Ni5Cu3Al4 (space group P3m1)
functional: DFT (PBEsol)
ρ: 7.088 g cm⁻³
mean nearest-neighbour (NN) spacing: 2.433 Å
unit cell dimension a: 4.013 Å
c-axis lattice parameter: 9.944 Å
mean distance d_avg of the 14 nearest atoms from the Al site: 2.638 Å

HfSiS (space group No. 129)
functional: PBE+D3(BJ)
ρ: 8.121 g cm⁻³
mean nearest-neighbour (NN) spacing: 2.579 Å
unit cell dimension a: 3.502 Å
c-axis lattice parameter: 7.958 Å
mean distance d_avg of the 4 nearest atoms from the S site: 2.630 Å
experiment: a = 3.52, c = 8 Å (tetragonal PbFCl type)

Ag2GeS3 (space group Cc)
functional: DFT (PBEsol)
ρ: 4.949 g cm⁻³
mean nearest-neighbour (NN) spacing: 2.304 Å
unit cell dimension a: 6.696 Å
lattice constant b: 12.10 Å
c-axis lattice parameter: 6.653 Å
conventional unit-cell parameter β: 106.8 degrees
experiment: Ag2GeS3 (orthorhombic, Cmc21): density 4.82 g/cm³ (experimental)

TaVN2 (space group P3m1)
functional: DFT (PBEsol)
ρ: 9.298 g cm⁻³
mean nearest-neighbour (NN) spacing: 1.894 Å
unit cell dimension a: 3.059 Å
c-axis lattice parameter: 5.727 Å
mean distance d_avg of the 4 nearest atoms from the V site: 1.899 Å

ScYAlN3 (space group No. 107)
functional: DFT (PBE)
ρ: 4.676 g cm⁻³
mean nearest-neighbour (NN) spacing: 2.069 Å
unit cell dimension a: 3.267 Å
c-axis lattice parameter: 13.50 Å
mean distance d_avg of the 6 nearest atoms from the Y site: 2.335 Å

WVN2 (space group No. 51)
functional: r2SCAN meta-GGA
ρ: 11.59 g cm⁻³
mean nearest-neighbour (NN) spacing: 2.117 Å
unit cell dimension a: 5.549 Å
lattice constant b: 2.805 Å
c-axis lattice parameter: 4.839 Å
mean distance d_avg of the 6 nearest atoms from the V site: 2.114 Å

W2RuAl5 (space group No. 123)
functional: DFT (PBEsol)
ρ: 8.515 g cm⁻³
mean nearest-neighbour (NN) spacing: 2.684 Å
unit cell dimension a: 3.795 Å
c-axis lattice parameter: 8.173 Å
mean distance d_avg of the 12 nearest atoms from the Ru site: 2.727 Å

LiSe2NbO7 (space group Cmcm)
functional: r2SCAN+D3(BJ)
ρ: 4.240 g cm⁻³
mean nearest-neighbour (NN) spacing: 1.797 Å
unit cell dimension a: 10.86 Å
lattice constant b: 7.405 Å
c-axis lattice parameter: 7.206 Å
mean distance d_avg of the 4 nearest atoms from the Li site: 2.268 Å